## BiAsO4 [I-4]
TPSS results
V/N: 25.2 Å³ per atom
experiment: BiAsO4 (P21/c): volume 13.35 Å³/atom (diffraction)

## Pd3PtGe2Si2 [Pm]
GGA-PBEsol results
formation energy: -0.58 eV atom⁻¹

## CrSBr [Pmmn]
LDA results
total magnetic moment per atom: 1.00 μB/atom
experiment: saturation moment per atom 0.9167 μB (orthorhombic layered van der Waals, single crystal, in a saturating field, magnetization)

## Ge2SiC [P-6m2], at 2 GPa
rev-vdW-DF2 results
cell length a: 3.718 Å
unit-cell parameter c: 6.007 Å
theoretical density: 4.281 g cm⁻³
average nearest-neighbour interatomic distance: 2.146 Å
minimum distance from Ge to its nearest neighbors: 2.146 Å
longest center-to-vertex distance in the Ge coordination polyhedron: 2.146 Å

## SrZrO3 [No. 160], on the lattice of SrTiO3
GGA-PBE results
average nearest-neighbour interatomic distance: 2.088 Å
average nearest-neighbor distance at the 6-coordinate Zr site: 1.981 Å

## W3MoO12 [P4/mmm], +1.2% biaxial strain in the (110) plane
RPBE results
remark: doubtful: the gap is so narrow that the bands may be crossed or inverted
computed minimum direct band gap: 0.210 eV

## Zn3GaAlO6 [No. 160], +3% uniaxial strain along [0001]
r²SCAN results
harmonic mean of the directional hole effective masses: 1.241 m_e

## Ga3AsSb2 [No. 156], +1% biaxial strain in the (0001) plane
r²SCAN results
remark: doubtful
density of states within about 0.2 eV of the Fermi energy: 0.020 states/eV per atom

## hawleyite (CdS), +3% shear strain between [001] and [110]
PW91 results
strain energy: 1.894 meV per atom
τ_shear: 0.780 GPa

## WSiC2 [Pmn21]
r²SCAN results
density of states within about 0.2 eV of the Fermi energy: 0.439 states/eV per atom

## W2PtGe5 [No. 123]
PET-OMat-S (machine-learned potential) results
remark: without LO-TO splitting
highest Γ-point phonon frequency: 169 cm⁻¹

## ScAlN2 [P3m1]
GGA-PBEsol results
isotropic shear modulus μ (Hill approximation): 64.14 GPa
Young's modulus (Voigt–Reuss–Hill average): 170.6 GPa
elastic stiffness c11: 270.6 GPa
elastic stiffness c12: 119.3 GPa
elastic stiffness c13: 131.9 GPa

## Sn2CSi5 [No. 8]
GGA-PBE results
V/N: 20.6 Å³ per atom

## Pb2ZrSnO6 [No. 8], +2.4% biaxial strain in the (001) plane
GGA-PBEsol results
remark: doubtful
harmonic mean of the directional hole effective masses: 1.288 m_e

## Li2Ag4ZnPb [No. 166], -2.4% biaxial strain in the (0001) plane
GGA-PBE results
V/N: 17.5 Å³ per atom

## In4YSc3N8 [No. 156], -3% biaxial strain in the (11-20) plane
r²SCAN results
harmonic mean of the directional hole effective masses: 1.252 m_e
strain energy: 12.91 meV per atom
average of the two in-plane principal stresses (tension taken as positive): -3.915 GPa

## CoNiSi2 [No. 26]
GGA-PBE results
V/N: 12.0 Å³ per atom

## YSc4InN6 [Cm], +1.2% shear strain between [010] and [001]
GGA-PBEsol results
strain energy: 0.718 meV per atom
τ_shear: 1.619 GPa

## ScInO3 [No. 161]
GGA-PBEsol results
cell length a: 5.402 Å
unit-cell parameter c: 14.42 Å
theoretical density: 5.682 g cm⁻³
average nearest-neighbour interatomic distance: 2.071 Å
minimum distance from In to its nearest neighbors: 2.126 Å
longest center-to-vertex distance in the In coordination polyhedron: 2.269 Å

## Hf2ZrTiO8 [Amm2]
GGA-PBE results
computed band gap Eg: 2.83 eV

## Pb2Si6C7Ge [No. 156]
optB88-vdW results
remark: doubtful: it includes the strain energy of another functional's geometry
formation energy: 0.42 eV atom⁻¹

## LiBi6Se8 [No. 148], on the lattice of LiMo6Se8
vdW-DF-cx results
density of states within about 0.4 eV of the Fermi energy: 0.392 states/eV per atom

## Nb2S5 [I4/mmm]
WC results
computed band gap Eg: 0.00 eV

## ordered ZnS0.25Se0.75 [No. 25]
rev-vdW-DF2 results
V/N: 20.7 Å³ per atom